Calculations on BaRhTeO6 (P312) with DFT-r2SCAN yield a lattice constant a of 5.235 Å, a lattice constant c of 5.804 Å, a density of 5.592 g/cm³ and a mean distance to the nearest neighbour of 2.031 Å. Calculations on cubic SrSiO3 (strontium metasilicate) (No. 221) with DFT-HSE06 yield a lattice constant a of 3.653 Å, a density of 5.578 g/cm³ and a mean distance to the nearest neighbour of 1.978 Å. Measurements on SrSiO3 (monoclinic, C2/c) find a density of 3.65 g/cm³. Calculations on MoNi3 (Pmmn) with DFT-r2SCAN yield a lattice constant a of 4.198 Å, a lattice constant b of 4.977 Å, a lattice constant c of 4.419 Å, a density of 9.785 g/cm³, a mean distance to the nearest neighbour of 2.482 Å and a shortest distance from Mo to its first shell of neighbours of 2.489 Å. Experiment gives it a = 4.228, b = 5.064, c = 4.448 Å (diffraction, on the paper's own axes). With DFT-r2SCAN, we obtain for monoclinic GaSc4YN6 (No. 10) (ε_[100] = +3%, uniaxial) a lattice constant a of 5.730 Å, a lattice constant b of 3.186 Å, a lattice constant c of 7.864 Å, a density of 4.888 g/cm³, a mean distance to the nearest neighbour of 2.226 Å and a shortest distance from N to its first shell of neighbours of 2.192 Å. With rVV10, we obtain for triclinic C31H27NO (No. 1) (+1.2% biaxial strain parallel to (100)) a lattice constant a of 7.061 Å, a lattice constant b of 9.411 Å, a lattice constant c of 18.47 Å, a density of 1.294 g/cm³, a mean distance to the nearest neighbour of 1.143 Å and a shortest distance from N to its first shell of neighbours of 1.474 Å. As measured, C31H27NO (P1) has a = 7.284, b = 9.462, c = 18.426 Å (single crystal, single-crystal X-ray diffraction, on the paper's own axes). With DFT-r2SCAN, we obtain for Nb2Mn3Pt (P63/mmc) a lattice constant a of 4.786 Å, a lattice constant c of 8.298 Å, a density of 11.01 g/cm³ and a mean distance to the nearest neighbour of 2.471 Å. Calculations on zinc silicate-II (under 5 GPa pressure) with DFT-HSE06 yield a lattice constant a of 6.968 Å, a lattice constant c of 6.417 Å, a density of 4.750 g/cm³, a mean distance to the nearest neighbour of 1.721 Å, a shortest distance from Zn to its first shell of neighbours of 1.953 Å and a longest distance from Zn to its first shell of neighbours of 1.954 Å. Experimentally, Zn2SiO4 (I-42d) at ambient pressure has a = 7.007, c = 6.464 Å (diffraction structure refinement). Experimentally, Zn2SiO4 (willemite, R-3) at ambient pressure has a density of 4 g/cm³ (specific gravity). With DFT-r2SCAN, we obtain for cubic MoCl3 (molybdenum trichloride) (No. 221) a lattice constant a of 4.775 Å, a density of 3.086 g/cm³, a mean distance to the nearest neighbour of 2.387 Å, a shortest distance from Mo to its first shell of neighbours of 2.387 Å and a longest distance from Mo to its first shell of neighbours of 2.387 Å. In the lab, MoCl3 (α, C2/m) shows a density of 3.74 g/cm³. Calculations on 21R-silicon carbide with DFT-r2SCAN yield a lattice constant a of 3.078 Å, a lattice constant c of 52.85 Å, a density of 3.224 g/cm³, a mean distance to the nearest neighbour of 1.885 Å, a shortest distance from Si to its first shell of neighbours of 1.884 Å and a longest distance from Si to its first shell of neighbours of 1.893 Å. When it is measured, a = 3.073, c = 52.78 Å (21R (ccchcch stacking), hexagonal axes). When SiC (phase not stated) is measured, the density is 3200 kg/m³ (filament). With rVV10, we obtain for triclinic C8H14O4 (No. 1) (under 2 GPa pressure) a lattice constant a of 5.483 Å, a lattice constant b of 5.739 Å, a lattice constant c of 6.388 Å, a density of 1.527 g/cm³, a mean distance to the nearest neighbour of 1.104 Å and a shortest distance from C to its first shell of neighbours of 1.094 Å. Calculations on orthorhombic In2PdNi (No. 25) (-1% biaxial strain parallel to (001)) with DFT-r2SCAN yield a lattice constant a of 3.182 Å, a lattice constant b of 4.473 Å, a lattice constant c of 13.63 Å, a density of 10.13 g/cm³, a mean distance to the nearest neighbour of 2.719 Å and a shortest distance from Ni to its first shell of neighbours of 2.672 Å. With r2SCAN+D3(BJ), we obtain for hexagonal MgIn2S4 (magnesium indium sulfide) (No. 186) a lattice constant a of 3.970 Å, a lattice constant c of 23.91 Å, a density of 3.890 g/cm³, a mean distance to the nearest neighbour of 2.474 Å, a shortest distance from Mg to its first shell of neighbours of 2.366 Å and a longest distance from Mg to its first shell of neighbours of 2.604 Å. As measured, MgIn2S4 (spinel, Fd-3m) has a density of 4.132 g/cm³ (X-ray density).